DFT results

GeHfO3 (space group P4mm)
functional: r2SCAN
absorption edge at α = 10 μm⁻¹: 3.685 eV
reflectivity at 589 nm: 18.11 %
real part of the complex refractive index at 589 nm: 2.482
extinction coefficient k at 589 nm: 0.000
extinction coefficient k at 193 nm: 1.788

A15 V3Pd, applied [110]–[001] shear of +3.6%
functional: BEEF-vdW
electronic density of states near the Fermi level (within about 0.2 eV): 1.626 states/eV per atom

WZ indium phosphide
functional: OFR2
electron effective mass: 0.07 m0
lab value: InP (P63mc): electron mass = 0.078 m_e (nanostructure, along c, magneto-photoluminescence up to 29 T)

Zr2Ge (space group P4/nmm)
functional: TM
electronic density of states near the Fermi level (within about 0.2 eV): 0.645 states/eV per atom